Simulation summary

Crystal & Symmetry & Method & Remark & Average volume per atom [Å^3/atom] & measured \\
\hline
Na$_{2}$LiCa$_{6}$N$_{3}$Te$_{3}$ & C2/m & hybrid DFT (HSE06) & - & 21.6 & - \\
Ni$_{2}$Al & Pnma & PET-OMat-S (machine-learned potential) & - & 11.5 & - \\
TiNb$_{3}$MoNi & I4/mmm & PET-OMat-S (machine-learned potential) & - & 16.4 & - \\
LaPdGa$_{2}$Al$_{4}$ & P4/mmm & hybrid DFT (HSE06) & - & 18.9 & - \\
W$_{4}$MoS$_{7}$Se$_{3}$ & Cm & PET-OMat-S+D3(BJ) (machine-learned potential) & - & 18.4 & - \\
Pd$_{2}$Co$_{8}$Ni & C2/m & PET-OMat-S (machine-learned potential) & - & 11.8 & - \\
Mg$_{5}$CdSSe$_{5}$ & P31m & PBEsol+D3(BJ) & - & 25.5 & - \\
UPtAu$_{4}$ & F$\bar{4}$3m & DFT (PBEsol) & - & 18.5 & - \\
TiHfTaSe$_{6}$ & Cm & r2SCAN+D3(BJ) & - & 23.0 & - \\
ScIrO4 & P21/c & r2SCAN+rVV10 & - & 11.0 & - \\
NbPd$_{6}$Zn & P4/mmm & hybrid DFT (HSE06) & - & 14.9 & - \\
Mg4Ti2SiGeN8 & Pm & hybrid DFT (HSE06) & - & 11.7 & - \\
K$_{3}$Ag$_{5}$F$_{8}$ & Amm2 & DFT (r2SCAN) & - & 15.8 & - \\
Zr4PtIn2Ga & I4/mmm & SevenNet-l3i5 (machine-learned potential) & doubtful: it relaxed to a cell whose proportions differ from the given one's by over 8% & 20.5 & - \\
CsRbHgTe & P4222 & hybrid DFT (HSE06) & - & 44.0 & - \\
SrCdSbBr & C2/m & DFT (PBEsol) & - & 31.5 & - \\
heterogenite-3R (HCoO$_{2}$) & - & r2SCAN+rVV10 & - & 7.5 & HCoO2 (P63/mmc): volume = 7.77 Å³/atom (diffraction) \\
Ti$_{3}$Co$_{2}$Zn & P4/mmm & DFT (r2SCAN) & - & 13.6 & - \\
ordered Cd$_{0.2}$Zn$_{0.8}$O & I4/mmm & DFT (PBEsol) & doubtful: it relaxed to a cell whose proportions differ from the given one's by over 8% & 10.5 & - \\
GeSiN$_{2}$O & Cc & hybrid DFT (HSE06) & - & 12.8 & - \\
Rb$_{4}$OBr$_{2}$ & I4/mmm & DFT (r2SCAN) & - & 36.6 & volume = 36.52 Å³/atom (diffraction) \\
In$_{2}$Al$_{2}$NAs$_{3}$ & Amm2 & DFT (r2SCAN) & - & 21.8 & - \\
SrPtIn & P2$_{1}$3 & DFT (r2SCAN) & - & 29.0 & - \\
Cs$_{2}$IBr$_{3}$F$_{2}$ & I4mm & DFT (r2SCAN) & - & 35.1 & - \\
Ba$_{2}$SiSe$_{2}$S$_{2}$ & P2$_{1}$/m & hybrid DFT (HSE06) & - & 29.1 & - \\
monoclinic NaSbS$_{2}$ & - & PET-OMAD-S+D3(BJ) (machine-learned potential) & - & 21.5 & NaSbS2 (P-1): volume = 23.95 Å³/atom (diffraction) \\
HfZrTi$_{4}$N$_{6}$ & Cm & WC & - & 10.3 & - \\
Nb$_{2}$Sn$_{2}$Te$_{3}$S$_{3}$Se$_{2}$ & Cm & r2SCAN+rVV10 & - & 26.7 & - \\
Sr$_{2}$NH & P$\bar{3}$m1 & DFT (PBEsol) & - & 19.1 & - \\
Mo4Co3 & P6/mmm & PET-OMat-S (machine-learned potential) & - & 13.3 & - \\
Y$_{2}$Co$_{2}$Ga & P4/mbm & DFT (PBEsol) & - & 17.7 & - \\
Mg3YLu2Ir2Au & Amm2 & DFT (r2SCAN) & - & 20.4 & - \\